| Formula | Space group | Case | Theory | Result | measured |
|---|---|---|---|---|---|
| hexagonal C4 Hf6 Pb3 | P63/mmc | - | PBEsol | total magnetic moment per atom 0.00 Bohr magnetons per atom | - |
| tetragonal In1 Li1 Mg2 O4 | I4/mmm | - | G0W0 with the Bethe-Salpeter equation (from r2SCAN) | lowest zero-momentum exciton energy EX (G0W0/BSE) 5.59 eV; calculated electron–hole binding energy counted in the optical gap E_opt 0.36 eV | - |
| ZrNiSb | F-43m | - | r2SCAN | mass density 7.90 g/cm³; energy relative to the most stable decomposition products 37 meV atom⁻¹; cohesion energy 4.99 eV per atom; DOS at EF 0.55 per eV per atom | - |
| trigonal Co1 Ni4 Te8 | P-3m1 | - | r2SCAN | mean atomic volume 21.9 Å3/atom | - |
| orthorhombic Co3 Ga4(001) | Amm2 | slab: large | r2SCAN | E_ads(C) from r2SCAN 2.48 eV; E_ads(O) from r2SCAN -0.57 eV; r2SCAN adsorption energy of C relative to that of O 3.05 eV | - |
| Ba4Bi2S7 | R-3m | - | HSE06 | calculated direct gap Eg^dir 1.45 eV | - |
| hexagonal BN | - | - | HSE06+D3 | mean atomic volume 9.0 Å3/atom | volume = 9.04 Å³/atom (diffraction) |
| rhombohedral Ba3 Sn2 Te6 | R-3c | interstitial H atom | r2SCAN, against HSE06's band edges | ΔE_form(H_i, q = +1) at the VBM 0.56 eV | - |
| tetragonal N4 O1 Ti8(201) | P-4m2 | - | r2SCAN | surface energy γ 2.04 J/m2 | - |
| orthorhombic Ir1 Os2 P6(001) | Pnnm | - | r2SCAN | surface energy γ 1.52 J/m2 | - |
| Ge4Te3Se | P3m1 | - | r2SCAN | E_form -0.10 eV per atom | - |
| orthorhombic La2 O7 Pb1 Zr1(010) | Imma | - | r2SCAN | VBM depth below vacuum 5.79 eV | - |
| Sm2GeSi | Amm2 | - | r2SCAN | mean E_vac for a set of vacancies 2.01 eV | - |
| beta-Ta(100) | P42/mnm | - | r2SCAN | electron work function 3.92 eV | Ta (Im-3m): work function = 4.1 eV (single crystal, (100) face, value recommended in a review of measurements) |
| monoclinic Ge1 Na1 Se5 Sr5 | P2 | - | r2SCAN | mass density 4.25 g/cm³; energy relative to the most stable decomposition products 36 meV atom⁻¹; cohesion energy 4.19 eV per atom | - |
| triclinic Ba3 O6 Te1 | P-1 | - | HSE06 | E_form -2.31 eV per atom | - |